DFT results

Crystal & Symmetry & Case & Functional & Theoretical band gap E$_g$ [eV] & experiment \\
\hline
AgAs$_2$ & P2$_1$/c, monoclinic & - & hybrid DFT (HSE06) & 1.0 & - \\
SrSbO$_2$Cl & Cmcm, orthorhombic & (1 0 0)-oriented surface, 11.3 Å slab & hybrid DFT (HSE06) & 2.9 & - \\
Au$_5$Cu & - & (100) surface slab, approximately 10 Å thick, with Li on the outermost Au sites & hybrid DFT (HSE06) & 0.0 & - \\
Au$_6$CuAgSn$_6$ & R3, rhombohedral & - & DFT (LDA) & 0.0 & - \\
In$_4$GaAsSb$_4$ & R3m, rhombohedral & (11$\bar{2}$0)-oriented surface, 9.0 Å slab & HSEsol & 1.2 & - \\
monoclinic VTe$_2$ & - & nanosheet, 2-layer & HSE03 & 0.0 & - \\
InGeTe$_3$ & R$\bar{3}$, rhombohedral & nanosheet, 2-layer & DFT (LDA) & 0.7 & - \\
Hg$_2$Zn$_3$Se$_3$Te$_2$ & R3m, rhombohedral & (11$\bar{2}$0)-oriented surface, 8.5 Å slab & hybrid DFT (HSE06) & 1.9 & - \\
Al2O3 & P21/c & - & hybrid DFT (HSE06) & 6.2 & Al2O3 (α, R-3c): band gap = 8.8 eV (300 K) \\
RbAlS$_2$ & Ama2, orthorhombic & (1 1 0)-oriented surface, 10.5 Å slab & N12 & 2.8 & - \\
TiTa2Si2 & P4/mbm & (100) surface, 13.2 Å film & hybrid DFT (HSE06) & 0.0 & - \\
PbSn$_2$ZnS$_4$ & P1, triclinic & - & sX-LDA & 1.0 & - \\
K2Hf2BrCl5 & Amm2 & - & MS-B86bl & 0.0 & - \\
MgCuP & P63mc & (11-20) surface, 7.9 Å film & hybrid DFT (HSE06) & 1.7 & - \\
Ti$_3$Pt$_2$NiSi$_3$ & Imm2, orthorhombic & - & BEEF-vdW & 0.8 & - \\
Ga$_7$Al$_3$ & C2/m, monoclinic & (1 0 0)-oriented surface, 14.8 Å slab & HSE12s & 0.0 & - \\
AuAg$_5$Zn$_6$ & Cmmm, orthorhombic & (0 1 0)-oriented surface, 19.7 Å slab & hybrid DFT (HSE06) & 0.0 & - \\
WMoS$_2$Se$_2$ & Pmc2$_1$, orthorhombic & nanosheet, 1L & HSE06+D3(BJ) & 2.1 & WMoS2Se2 (alloy, P63/mmc): optical gap = 1.74 eV (nanostructure, UV-Vis absorbance) \\
LaRh$_2$P$_2$ & P4/nmm, tetragonal & (1 0 0)-oriented surface, 8.3 Å slab & DFT (PBEsol) & 0.0 & - \\
Ca$_3$SiO & Imma, orthorhombic & - & mBJ & 0.5 & band gap = 0.87 eV (powder, diffuse reflectance) \\
Mg$_2$Pd$_2$Ga$_3$ & C2/m, monoclinic & (0 0 1)-oriented surface, 12.4 Å slab & hybrid DFT (HSE06) & 0.0 & - \\
TaSnSe$_4$ & C2/m, monoclinic & - & DFT (PBEsol) & 0.0 & - \\
HfZr$_2$S$_3$Se$_3$ & Cm, monoclinic & nanosheet, 1L & rev-vdW-DF2 & 0.7 & - \\
Cd2Hg2SSe3 & P3m1 & (11-20) surface, 10.7 Å film & HISS & 2.0 & - \\
RhNbO$_4$ & P2/c, monoclinic & - & HISS & 2.9 & - \\
SrNiCu$_2$ & R3m, rhombohedral & (11$\bar{2}$0)-oriented surface, 6.2 Å slab & AM05 & 0.0 & - \\
Zr$_4$Zn$_3$Al & P4/mmm, tetragonal & (1 1 0)-oriented surface, 4.3 Å slab & DFT (LDA) & 0.0 & - \\
Zn$_2$AlGa$_3$Se$_8$ & R$\bar{3}$m, rhombohedral & - & hybrid DFT (HSE06) & 1.5 & - \\
Co$_3$Pt$_4$Cu & P4/mmm, tetragonal & (1 1 0)-oriented surface, 7.6 Å slab & hybrid DFT (HSE06) & 0.0 & - \\
Ru5PdGa6 & Immm & (001) surface, 12.7 Å film & DFT (PBEsol) & 0.0 & - \\
LaPdIn & P-62m & (10-10) surface, 19.7 Å film & hybrid DFT (HSE06) & 0.0 & - \\
AgCu8 & R-3 & (0001) surface, 18.8 Å film & BLYP & 0.0 & - \\